- trigonal Al6 Rh1 Ru1 W4 [P-3m1]: r2SCAN meta-GGA V/N 14.3 Å3/atom
- trigonal Mo5 N3 W1 [P3m1]: HSE12s V/N 11.7 Å3/atom
- A15 Cr3Rh [Pm-3n], (001) plane strained biaxially by -0.5%: r²SCAN-L V/N 12.1 Å3/atom
- LaIr2GaSi [I4mm]: LAK V/N 18.8 Å3/atom
- monoclinic Co5 Ti1 [Cm], (010) plane strained biaxially by +1.5%: MACE-MPA-0 (machine-learned potential) V/N 11.8 Å3/atom
- rhombohedral Cd3 Hg2 Te5 [R3m], (11-20) plane strained biaxially by -1%: BLYP+D3(BJ) V/N 34.7 Å3/atom
- cubic perovskite RbHgF3: SevenNet-0 (machine-learned potential) V/N 19.9 Å3/atom [measured: volume = 17.86 Å³/atom (diffraction)]
- trigonal Ir1 Li1 Se2 [P-3m1], 4 GPa: r²SCANh V/N 17.1 Å3/atom